We ran PBEsol on MgCdHgS3 [P3m1] and found that its V/N is 24.3 Å3/atom.
We ran PBE on Y2Si3P4O3 [P-42_1m, No. 113] and found that its V/N is 18.4 Å3/atom.
We ran LDA on Sr2TiRuO6 [P4/mmm, No. 123] (under biaxial strain of +2.4% in the (001) plane) (remark: doubtful) and found that its largest single-site spin moment (m_max) is 0.020 μ_B.
In the lab, RuO2 (P42/mnm) shows a formation enthalpy of -305.1 kJ/mol (298 K, Kubaschewski thermochemical tables). When RuO2 [Fm-3m, No. 225] is calculated with PBEsol, the ΔHf is -0.99 eV atom⁻¹.
We ran r2SCAN on GeSc2S2Te2 [R3m, No. 160] (P = 1.5 GPa) and found that its density of states within about 0.2 eV of the Fermi energy is 0.818 states/eV per atom.
We ran r2SCAN+D4 on a sheet of Sb2Se2Te (+2.25% uniaxial strain in its plane, at right angles to a shortest lattice vector, other dimensions held) and found that its average electron effective mass is 0.12 m_e.
We ran PBEsol on Mo2PtNi [Pmmm, No. 47] (using the Fe2PtNi cell parameters) and found that its density of states within about 0.2 eV of the Fermi energy is 0.813 states/eV per atom and its average Fermi velocity is 3.576 10⁵ m/s.
We ran PBEsol on In2AlPSb2 [I-4m2, No. 119] (using the In2AlAsSb2 cell parameters) and found that its mean NN distance is 2.661 Å and its mean P-site bond distance (CN = 4) is 2.627 Å.